Computed values

According to DFT-r2SCAN, Nb6RhAu (space group Pm-3) has a net spin moment of 0.00 μB per atom.
In experiments on AgF2 (Pbca), the formation enthalpy is -354 kJ/mol (298.15 K). At the DFT-r2SCAN level, argentic fluoride (space group Cmce, orthorhombic) shows an E_form of -1.33 eV/atom.
According to r²SCAN linear response, quaternary Heusler MnCoNiAl (transition: Curie) has a T_C^MFA (linear response) of 1631 K, a linear-response Curie–Weiss temperature Θ_CW of 1466 K, a magnon bandwidth from linear-response theory of 598 meV and a spin stiffness D from linear-response theory of 714 meV Å².
According to DFT-r2SCAN, Be2B6N7 (space group R-3m, rhombohedral) has a mass per unit volume of 3.24 g/cm3, an energy above the convex hull of competing phases of 189 meV per atom, an atomisation energy per atom of 6.34 eV/atom and a density of states at the Fermi level of 0.06 per eV per atom.
According to DFT-r2SCAN, NaPtBi intermetallic (space group P4/nmm, tetragonal) has a mass per unit volume of 9.33 g/cm3, an atomisation energy per atom of 3.31 eV/atom and a density of states at the Fermi level of 0.60 per eV per atom.
According to PBEsol+DMFT at 600 K, Ca2NiSbO6 (space group P-1, triclinic) (double counting: following, kelvin: 600) has a proportion of states on the magnetic ions at that gap's poorer edge of 45 %.
At the RPBE level, SmBi3 intermetallic (space group Pm-3m, cubic) (compare: mixture) (remark: 4f levels left out) shows a GGA-RPBE atomic volume of 31.79 Å3/atom and an energy of formation E_f at the RPBE level of -0.383 eV/atom.
At the DFT-PBE level, PtIn4 intermetallic (space group I41/amd, tetragonal) shows a volume of 25.4 Å3/atom.
At the r²SCAN+rVV10 level, RaTe (space group P63/mmc) shows an E_form of -1.80 eV/atom.
Experiment gives RbBF4 (Pnma) a volume of 15.61 Å³/atom (diffraction). According to DFT-PBE, rubidium fluoroborate (space group F-43m, cubic) has a volume of 18.2 Å3/atom.
At the r²SCAN+U level, MnAlCl5 (manganese aluminum chloride) (space group C2/c, monoclinic) shows a volume of 27.1 Å3/atom.
According to DFT-r2SCAN, InAcTe2 (indium actinium telluride) (space group Fm-3m, cubic) has an E_form of -1.17 eV/atom.